Computed values

[GGA-PBEsol] Ti2NbWCo8 (space group Pmm2), under biaxial strain of +2% in the (010) plane, other dimensions fixed: density of states within about 0.4 eV of the Fermi energy = 1.543 states/eV per atom, DOS spin polarization near E_F = -12.48 %, maximum local spin moment = 0.534 Bohr magnetons, mean in-plane stress σ_∥ (positive = tensile) = 10.33 GPa
[GFN1-xTB (tight binding)] Ga4As3P (space group P-43m), in the unit cell of In4As3P: min. optical phonon freq. at Γ (imag. as negative) = 75.16 1/cm
[GGA-PBEsol] 2H-elemental silver: cell volume per atom = 16.6 Å³ per atom [measured: volume 17.81 Å³/atom (diffraction)]
[BLYP] NaAs (space group P212121): calculated minimum direct energy gap = 0.619 eV
[GGA-PBE] Ni4AgAuSn2 (space group P4/mmm), under biaxial strain of +1.5% in the (001) plane: a-axis lattice constant = 4.440 Å, c = 6.058 Å, ρ = 10.80 g/cm³, avg. NN distance r_NN = 2.685 Å, minimum first-shell distance around Ni = 2.683 Å, distance from Ni to its farthest first-shell neighbor = 2.692 Å
[r²SCAN] CdHgSeTe (space group Pmm2), strained +1.8% in shear between [001] and [010]: strain energy per atom = 0.614 meV/atom, stress in shear = 0.346 GPa
[DFT-LDA] Ti5RuAlC3 (space group R3m), under uniaxial strain of +3% in the [0001] direction, other dimensions fixed: avg. NN distance r_NN = 2.226 Å, minimum first-shell distance around Al = 2.921 Å, distance from Al to its farthest first-shell neighbor = 2.995 Å
[RPBE] NiCuSn8 (space group C222): density of states within about 0.2 eV of the Fermi energy = 0.385 states/eV per atom
[PET-MAD-S 1.6 (machine-learned potential)] hcp titanium, strained +5.4% in shear between [0001] and [1-100]: min. optical phonon freq. at Γ (imag. as negative) = 113.0 1/cm
[PBE+D3(BJ)] AlVAs2I2 (space group Amm2), +1.5% uniaxial strain along [100]: cell volume per atom = 25.5 Å³ per atom
[non-SCC DFTB+LJ (tight binding)] h-BN (space group P63/mmc), -0.8% uniaxial strain along [1-100] (remark: doubtful: the cell may not be fully relaxed): calculated E_g = 3.46 eV [measured: unstrained BN (hexagonal, P63/mmc): band gap 6.4 eV (approximate)]
[GGA-PBEsol] rhombohedral silver bismuth selenide, under biaxial strain of -1.2% in the (11-20) plane: cell volume per atom = 24.2 Å³ per atom [measured: unstrained AgBiSe2 (R-3m): volume 24.77 Å³/atom (diffraction)]
[optB88-vdW] TiMo (space group Pm-3m): density of states within about 0.2 eV of the Fermi energy = 1.747 states/eV per atom, ΔE (vs. Cmmm phase) = 39.72 meV/atom
[SevenNet-0 (machine-learned potential)] GaAl3As4 (space group Pmm2): bulk modulus B = 65 GPa
[SevenNet-l3i5 (machine-learned potential)] chalcopyrite copper aluminum telluride: cell volume per atom = 28.0 Å³ per atom
[GW (G0W0@PBE)] Mg4SSeTe2 (space group Pm), P = 1.5 GPa: calculated minimum direct energy gap = 3.169 eV
[GGA-PBE] Ba2TiRuO6 (space group P4/mmm), +1% biaxial strain in the (100) plane (remark: doubtful): maximum local spin moment = 0.463 Bohr magnetons
[HSE06@PBE] WMo3Se3S3Te2 (space group Pm): calculated minimum direct energy gap = 1.331 eV
[GGA-PBEsol] Cs2Pb2Cl3Br3 (space group P4mm), at 1 GPa: a-axis lattice constant = 5.656 Å, c = 11.46 Å, ρ = 4.647 g/cm³, avg. NN distance r_NN = 3.003 Å, minimum first-shell distance around Cs = 3.686 Å, distance from Cs to its farthest first-shell neighbor = 4.032 Å
[GGA-PBE] Cd3Zn3S5Te (space group P3m1) (remark: doubtful: the gap is so narrow that the bands may be inverted): electron band mass = 0.10 m0
[MACE-MPA-0 (machine-learned potential)] KPtS6I (space group P312): bulk modulus B = 19 GPa
[r²SCAN] AgAuCuSn (space group P3m1), under biaxial strain of -3% in the (0001) plane: out-of-plane strain ε_⊥ for the (0001) orientation = 3.944 %
[r²SCAN] Ti2BiAlO6 (space group P4/mmm): ΔH_f = -2.25 eV/atom
[GGA-PBE] Sc2InN3 (space group P-3m1): cell volume per atom = 11.9 Å³ per atom
[PBEsol+D3(BJ)] trigonal tellurium, under biaxial strain of +1% in the (0001) plane: strain energy per atom = 0.916 meV/atom, mean in-plane stress σ_∥ (positive = tensile) = 0.526 GPa
[EAM (force field)] TiWAl2 (space group Pmmm): cell volume per atom = 17.4 Å³ per atom
[GGA-PBEsol] Ta2O5 (space group Pmmn), +0.75% uniaxial strain along [001]: a-axis lattice constant = 3.842 Å, cell length b = 12.99 Å, c = 3.896 Å, ρ = 7.548 g/cm³, avg. NN distance r_NN = 1.911 Å, minimum first-shell distance around Ta = 1.874 Å [measured: unstrained Ta2O5 (phase not stated): density 8.02 g/cm³]
[PET-OMAD-S (machine-learned potential)] In2SeS, sheet: mean 2D Young's modulus = 47.93 N/m
[SevenNet-l3i5+D3(BJ) (machine-learned potential)] AgH4AsO4 (space group P2/m) (remark: doubtful: it relaxed to a cell whose proportions differ from the given one's by over 8%): ΔH_f = -0.72 eV/atom
[DFT-LDA] SnGe4S4Se (space group R3m): cell volume per atom = 20.2 Å³ per atom
[DFT-LDA] Ga2TeSe, ultrathin sheet (remark: doubtful): conduction band minimum below the vacuum level = 4.30 eV
[WC] CoNi2Cu2 (space group R-3m): magnetic moment = 0.54 μB/atom